Simulation summary

Q: What does PBEsol give for ferroelectric orthorhombic hafnium oxide (under uniaxial strain of -1% in the [010] direction)?
A: The elastic strain energy is 1.179 meV per atom and the longitudinal stress in uniaxial tension (+) or compression (−) is -3.235 GPa.

Q: What does LDA give for α-tin selenide (under uniaxial strain of +0.8% in the [100] direction) (remark: without LO-TO splitting)?
A: The highest optical phonon frequency at Γ is 182 cm-1.

Q: What does PBEsol give for Rb2Li2ThO4 (C2/m) (remark: without LO-TO splitting)?
A: The highest optical phonon frequency at Γ is 559 cm-1.

Q: What does r2SCAN+D4 give for gallium nitride (GaN) (R3m)?
A: The theoretical band gap E_g is 2.2 eV.
As measured, GaN (hexagonal) has a band gap of 3.4 eV (298 K, direct, approximate).

Q: What does HSE12s give for CaNiAuSi2 (I-4m2)?
A: The theoretical band gap E_g is 0.0 eV.

Q: What does PET-OMat-S (machine-learned potential) give for rock-salt ZnO (Fm-3m) (+1% uniaxial strain along [001], other dimensions held) (remark: without LO-TO splitting)?
A: The highest optical phonon frequency at Γ is 215 cm-1.
When ZnO (P63mc) is measured, the highest zone-centre phonon is 552 cm⁻¹ (the silent B1 mode, at 10 K, by inelastic neutron scattering, on a single crystal).

Q: What does rVV10 give for Hf2TiN (Immm)?
A: The density of states within about 0.2 eV of the Fermi energy is 0.608 states/eV per atom and the mean carrier speed at the Fermi energy is 3.274 10⁵ m/s.

Q: What does PET-MAD-S 1.6 (machine-learned potential) give for RhAsTe (Pca2_1)?
A: The lowest optical-branch frequency at the BZ center (negative for an imaginary mode) is 103.4 cm-1, the lattice thermal conductivity (κ_xx + κ_yy + κ_zz)/3 at 300 K is 17.71 W/(m·K) and the average κ_L at 300 K (isotopically pure) is 18.37 W/(m·K).

Task: estimate the evGW0@r2SCAN result for lead metatantalate (PbTa2O6) (C2/m).
Answer: theoretical band gap E_g 4.9 eV

Q: What does r2SCAN give for C40 tantalum disilicide?
A: The average volume per atom is 14 Å³ per atom.
In experiments on it, the volume is 14.47 Å³/atom (diffraction).

Q: What does WC give for ordered KNaSe0.5Te0.5 (P4mm)?
A: The average volume per atom is 31 Å³ per atom.

Task: estimate the r2SCAN result for AgAlSiSe4 (I-4).
Answer: hole eff. mass (directional harmonic avg.) 1.140 m₀